Simulation summary

At the PBE level, Pb2CGe [P6_3mc, No. 186] shows a formation energy of 1.0 eV/atom.

According to PET-MAD-S 1.6 (machine-learned potential), Ba4AlSn3 [Pmm2] has a formation energy of -0.7 eV/atom.

At the PET-OMat-S (machine-learned potential) level, hafnium zirconium niobium nitride (HfZrNbN3) [P-3m1, No. 164] ((0001) plane strained biaxially by -1.5%) shows a volume of 11 Å³/atom.

According to PBE+D3(BJ), Ga2TeS [P-6m2] (+1.5% biaxial strain in the (0001) plane) has a volume of 26 Å³/atom.

At the PBEsol level, cesium magnesium bromide (CsMgBr3) [P6_3/mmc, No. 194] shows a static dielectric constant of 9.

According to RPBE, rocksalt RbI (at p = 1 GPa) has a volume of 52 Å³/atom. In the lab, RbI (Fm-3m) at ambient pressure shows a volume of 49.47 Å³/atom (diffraction).

At the vdW-DF2 level, intermetallic CaMn2Pb2 [I4/mmm, No. 139] (remark: not the ground state) shows a magnetic moment of 1.5 μB/atom.

According to PBE0, tin titanium oxide (SnTi2O6) [C222, No. 21] (fixed GeTi2O6 cell) has a computed band gap of 6.1 eV.

According to SevenNet-0 (machine-learned potential), intermetallic Mn3Fe4Ni [C2/m, No. 12] (remark: doubtful: it relaxed to a cell whose proportions differ from the given one's by over 8%) has a shear modulus (Hill average) of 58.70 GPa and a Young's modulus (Hill average) of 150.5 GPa.

At the WC level, cobalt nickel silicide (CoNi4Si10) [Immm, No. 71] (+3% axial strain in the [001] direction) shows a density of states within about 0.4 eV of the Fermi level of 0.240 states/eV per atom.

At the MACE-MPA-0 (machine-learned potential) level, Ba2PSbO6 [Fm-3m, No. 225] shows a volume of 14 Å³/atom.

At the BLYP level, intermetallic AlCu [P-6m2, No. 187] shows a density of states within about 0.2 eV of the Fermi level of 0.274 states/eV per atom and a mean Fermi velocity of 8.648 10⁵ m/s.

According to PBE, sodium lanthanum zirconium oxide (NaLaZr2O6) [I-42m, No. 121] ((001) plane strained biaxially by -1.5%) has a strain normal to the (001) plane of 0.987 %.

According to r2SCAN, InB5N6 [Cm, No. 8] has an electron effective mass of 0.52 m_e.

According to r2SCAN, V2Cs2Sb2O7 [P-3m1, No. 164] has a magnetic moment of 0.0 μB/atom.

According to rev-vdW-DF2, Ge2SbGaTe5 [P3m1] (P3m1 order with 30% unlike pairs) has a volume of 29 Å³/atom.